Simulation summary

Hf₃PtSe₈ [No. 12], 2D form, 1 layer / PET-OMAD-S+D3(BJ) (machine-learned potential) / formation energy: -0.86 eV/atom
Cu₂CdSnTe₄ [No. 121], Cu-site Na (Na_Cu), 1 in 8 / r2SCAN / theoretical widest gap near the Fermi level: 0.455 eV / theoretical gap between filled and empty levels: 0.210 eV
Pt₅Ni₆ [No. 1], neutral vacant Ni site (Va_Ni) (site 5 of 6), 33-atom cell, Ni-rich / r2SCAN / formation energy: 1.37 eV
Ag₂PbSnCl₆ [No. 146], Cl-site Te (Te_Cl) (site 1 of 2), 1 in 24 / PBEsol (remark: doubtful) / substitution energy: 2.04 eV
CaY8 [I4/mmm] / BEEF-vdW / density of states within about 0.2 eV of the Fermi level: 1.792 states/eV per atom
B6P2AsSb3 [P3m1], neutral Sb vacancy (site 2 of 3), 48-atom cell / r2SCANh / theoretical widest gap near the Fermi level: 0.830 eV / theoretical gap between filled and empty levels: 0.830 eV / net spin moment of the cell: 1 μB / largest spin moment on one atom: 0.325 μB
V5S8 [C2/m], Ta substituting for V (site 2 of 3), 1 in 10 / r2SCAN+D3(BJ) (remark: doubtful: it includes the strain energy of another functional's geometry) / substitution energy: -0.86 eV
Nb₄AgSnC₂(11-20) surface [No. 187], 4.8 Å film / r2SCAN / work function: 3.96 eV
K₂TlAsCl₆ [No. 146], neutral Tl self-interstitial (Tlᵢ), 30-atom cell / DD-r2SCANH / theoretical widest gap near the Fermi level: 2.558 eV / theoretical gap between filled and empty levels: 0.000 eV / net spin moment of the cell: 1 μB / largest spin moment on one atom: 0.428 μB
TiNb₂Ru₆Al₃ [No. 139], neutral vacant Ru site (Va_Ru) (next to 4 Al, 2 Nb and 2 Ti), 24-atom cell, from the pure elements / PBEsol / formation energy: 2.32 eV
PtTe₂ [No. 12] / rVV10 / volume: 28.2 Å³/atom; vs measured: PtTe2 (P-3m1): volume 24.43 Å³/atom (diffraction)
Cu₂ZnSnS₄ [No. 121], Zn-site Rh (Rh_Zn), 1 in 4 / LDA (remark: doubtful) / net spin moment of the cell: 0.000 μB / largest spin moment on one atom: 0.000 μB
Sc₃In₅ [No. 65], neutral vacant In site (Va_In) (site 3 of 3), 32-atom cell / HSE06 / density of states within about 0.4 eV of the Fermi level: 0.495 states/eV per atom
Ca₃La₅Se₈ [No. 166], neutral vacant Se site (Va_Se) (next to 3 Ca and 3 La), 32-atom cell, from the pure elements / PET-MAD-S 1.6 (machine-learned potential) / formation energy: 4.85 eV
Ca₂OPo [No. 129] / HSE06 / lattice constant a: 4.569 Å / lattice constant c: 9.198 Å / density: 5.277 g/cm³ / mean distance to the nearest neighbour: 2.525 Å / mean distance from Ca to its nearest neighbour: 2.313 Å
InBiO₄(010) surface [No. 65], 10.6 Å film / HISS / theoretical band gap: 1.88 eV